DFT results

Compound, Symmetry, Method, Enthalpy of formation [eV per atom], experiment
Ba6IrO2, C2/m, DFT (r2SCAN), -1.27, -
monoclinic CsAsCl4, "P21/c, No. 14", DFT (r2SCAN), -1.31, -
tetragonal Sr4CaO5, "I4/m, No. 87", DFT (r2SCAN), -3.00, -
tetragonal ZrCuSiAs, "P4/nmm, No. 129", DFT (r2SCAN), -0.68, -
C14 TaCo2, -, DFT (r2SCAN), -0.10, -
tetragonal Zr3Sb, "I-4, No. 82", DFT (r2SCAN), -0.57, -
SmBi3S6, P21/m, r2SCAN+rVV10, -0.94, -
monoclinic Ba2GeAs2, "P21/c, No. 14", DFT (r2SCAN), -1.10, -
CuHg2AlTe4, I-4, hybrid DFT (HSE06), -0.40, -
monoclinic Ca2Ni2In, "C2/c, No. 15", DFT (r2SCAN), -0.28, -
BaVTeO6, P-31c, DFT (r2SCAN), -2.23, -
monoclinic Ba4Ga2O7, "P21/c, No. 14", DFT (r2SCAN), -2.66, -
orthorhombic Ge2Se, "Cmcm, No. 63", r2SCAN+D4, -0.12, -
monoclinic Al9Si2O16(BO3), "Cm, No. 8", r2SCAN0, -3.27, -
tetragonal CaCdO2, "P4/mmm, No. 123", r2SCAN0, -2.24, -
orthorhombic AgHgAsO4, "Fdd2, No. 43", r2SCAN+rVV10, -0.91, -
BaAu3Bi3, Pmmn, DFT-PBEsol, -0.36, -
CrB-type SrSi, -, DFT (r2SCAN), -0.55, "formation enthalpy = -103.4 kJ/mol (powder, 298 K, Knudsen effusion mass spectrometry and weight loss)"
La2AlTe, Cmcm, DFT (r2SCAN), -1.12, -
trigonal Sc2O2Se, "P-3m1, No. 164", DFT (r2SCAN), -3.22, -
orthorhombic Sc2SiS, "Cmcm, No. 63", DFT (r2SCAN), -1.50, -
orthorhombic Hg3SeS2, "Imm2, No. 44", hybrid DFT (HSE06), -0.27, -
tetragonal BaTi2Nb2O6, "P4/mmm, No. 123", r2SCANh, -2.89, -
tetragonal SrIr4B4, "P42/n, No. 86", DFT (r2SCAN), -0.53, -